DFT-r2SCAN run on Pd3H2 (space group P-3m1) finished: net spin moment = 0.00 μB per atom
r²SCAN+rVV10 run on ScTe (space group Fm-3m) finished: volume per atom = 25.1 Å³ per atom [measured: ScTe (P63/mmc): volume 24.71 Å³/atom (293 K, diffraction)]
DFT-HSE06 run on tetragonal TlInTe2 (space group I4/mcm) finished: calculated energy gap = 0.96 eV [measured: band gap 0.86 eV (indirect)]
DFT-r2SCAN run on PdAsS (space group P2_13) finished: volume per atom = 17.9 Å³ per atom [measured: volume 17.56 Å³/atom (diffraction)]
r²SCAN+rVV10 run on (1 1 1) W2TcSn surface (space group Fm-3m) finished: surface energy = 1.32 J/m2
DFT-HSE06 run on Na2Be3S4 (space group P-4m2) finished: calculated energy gap = 3.64 eV
Our DFT code (r²SCAN) run on ZnTe grown at 625 °C and anion share 0.8 with As and Cl doping concentrations of 10^18.3 and 10^17 cm⁻³ (remark: in holes, at the solubility limit) finished: base-10 logarithm of the doping limit per cm³ = 18.91
DFT-HSE06 run on KAuS2 (space group P4/mbm) finished: calculated energy gap = 1.98 eV
HSE (32% exact exchange) run on germanium in Al38Ga10N48 finished: energy relative to the unstrained binaries = 7 meV per cation
DFT-r2SCAN run on (1 1 1) SmVB4 surface (space group Pbam) finished: surface energy = 2.84 J/m2
DFT-r2SCAN run on Lu3NiGa (space group C2/m) finished: mass per unit volume = 9.86 g/cm^3, ΔE vs. competing phases = 40 meV per atom, atomization energy per atom = 4.55 eV atom⁻¹, electronic density of states at the Fermi level N(EF) = 0.63 per eV per atom
DFT-r2SCAN run on Li7Sr2CuN4 (space group Imm2), neutral V_N center, nitrogen-rich environment finished: formation energy = 2.40 eV
r²SCAN-D4 run on MOF-74(Cd) with 2 out of 6 Cd atoms replaced by Mg and N on the aromatic rings finished: binding energy of PH3 = 80.7 kJ mol⁻¹, binding energy of CO2 = 55.9 kJ mol⁻¹, largest free sphere diameter = 10 angstrom
DFT-r2SCAN run on B20 PdGa finished: mass per unit volume = 9.92 g/cm^3, ΔE vs. competing phases = -75 meV per atom, atomization energy per atom = 4.13 eV atom⁻¹, electronic density of states at the Fermi level N(EF) = 0.26 per eV per atom
DFT-PBE run on LiBaRh (space group P6_3/mmc) finished: net spin moment = 0.00 μB per atom
VASP (PBEsol with hybrid band edges) run on CuInSe2 with 30% CuGaSe2, doped with 10^18 cm⁻³ Zn, grown at 900 °C with anion share 1 and copper share 1 (remark: a lower limit) finished: decimal logarithm of the solubility in atoms per cubic centimetre = 21.50